Calculated properties

In7Te10 [R32], Mo substituting for Te (site 3 of 5), 1 in 20
functional: DFT-r2SCAN
cell length a: 14.85 Å
c: 19.09 Å
mean distance between the dopant and its 2 nearest neighbours: 2.928 Å
atomic volume change ΔΩ/Ω_0: -5.360 %

MnRh2Sb [I4/mmm]
functional: DFT-r2SCAN
cell length a: 4.157 Å
c: 7.083 Å

MgLa2Al [P4/mmm], Si_{Al} center, 1 in every 8 substituted
functional: DFT-PBEsol
density of states within about 0.4 eV of the Fermi energy: 0.854 states/eV per atom

Mg2PdAu4Zn [P4/mmm], Ga substituting for Au, 1 in 16
functional: DFT-r2SCAN
cell length a: 4.145 Å
c: 7.661 Å
mean distance between the dopant and its 12 nearest neighbours: 2.843 Å
atomic volume change ΔΩ/Ω_0: -0.277 %

MoNiB2 [Pnma], (001) surface, 4.5 Å film
functional: DFT-r2SCAN
density of states within about 0.2 eV of the Fermi energy: 0.538 states/eV per atom

Ag3CuCo2Sn2 [R-3m]
functional: DFT-r2SCAN
density of states within about 0.4 eV of the Fermi energy: 0.424 states/eV per atom

KCeSe4 [P4/nbm]
functional: DFT-PBEsol
computed E_gap: 0.00 eV
experiment: optical gap = 1.54 eV (at an unstated temperature, by UV-vis reflectance)

Sc3ZnAl3Ge2(10-10) surface [P-62m], 17.6 Å slab
functional: HISS
computed E_gap: 0.00 eV

Sn2GeS2Se4 [C2/m], 2D slab, number of layers: 1
functional: rVV10
cleaving energy: 0.39 J m-2

RbSb [P212121]
functional: r2SCAN+rVV10
heat of formation: -0.57 eV atom⁻¹
experiment: formation enthalpy = -100 kJ/mol (298.15 K, National Bureau of Standards selected value)

In5As4Sb(100) surface [Imm2], 8.7 Å slab
functional: optB86b-vdW
remark: doubtful: it includes the strain energy of another functional's geometry
surface energy σ: 0.58 J m-2

CsVSe3(110) surface [C2221], 19.4 Å slab
functional: DFT-PBEsol
surface energy σ: 0.13 J m-2

Ca3NbN3 [Cmcm], C_{N} center (6-fold site), 1 in every 12 substituted
functional: DFT-HSE06
remark: doubtful: the cells may be in different spin or electronic states, so their differences needn't come from the stated change
computed width of the largest electronic gap close to E_F: 0.265 eV

VCr3Pt12 [Im-3m]
functional: DFT-PBEsol
density of states within about 0.4 eV of the Fermi energy: 1.008 states/eV per atom
spin polarization ratio near the Fermi energy: 54.28 %
highest spin moment of any atom: 2.787 Bohr magnetons
magnetocrystalline anisotropy energy E_MCA (positive favors an easy axis): 0.000 meV per atom
magnetocrystalline anisotropy constant K (K > 0 for an easy axis): 0.000 MJ/m³
μ_orb of the most magnetic element: 0.126 Bohr magnetons

YNiP [P63/mmc], neutral V_{P} center, 36-site supercell
functional: DFT-PBEsol
density of states within about 0.4 eV of the Fermi energy: 0.485 states/eV per atom

InVO4-V, Ru_{In} center, 1 in every 8 substituted
functional: CAM-B3LYP
remark: doubtful
computed width of the largest electronic gap close to E_F: 5.271 eV

CoNi2(0001) surface [P-3m1], 6.0 Å slab
functional: PBEsol+SOC
density of states within about 0.2 eV of the Fermi energy: 1.334 states/eV per atom
highest spin moment of any atom: 1.756 Bohr magnetons
maximum on-site orbital magnetic moment (absolute value): 0.074 Bohr magnetons

GaAl4N5 [Cm], neutral N_{Al} center (site 1 of 4), 50-site supercell
functional: DFT-r2SCAN
M_tot per cell: 2 Bohr magnetons
highest spin moment of any atom: 0.672 Bohr magnetons

CdSiN2 [Pna21], (010) surface, 16.7 Å film
functional: HISS
ionization energy: 6.61 eV

Cd2Zn2Se3Te(11-20) surface [R3m], 4.2 Å slab
functional: DFT-r2SCAN
electron affinity (EA): 3.47 eV

CdSe [Pmmn], (100) surface, 8.6 Å film
functional: DFT-HSE06
computed smallest direct gap: 2.236 eV
experiment: bulk CdSe (P63mc): band gap = 1.7 eV (bulk)

CrIr5 [P4/mmm], (110) surface, 3.8 Å film
functional: PET-OMat-S (machine-learned potential)
surface energy σ: 2.83 J m-2

InSiTe3, Ga_{Si} center in a sheet, 1 in every 6 substituted
functional: DFT-HSE06
computed width of the largest electronic gap close to E_F: 1.276 eV
M_tot per cell: 1 Bohr magnetons
highest spin moment of any atom: 0.075 Bohr magnetons

La4Pd2Ag5 [P-1], neutral Ag vacancy (site 3 of 3), 33-atom cell
functional: SOGGA
density of states within about 0.4 eV of the Fermi energy: 0.722 states/eV per atom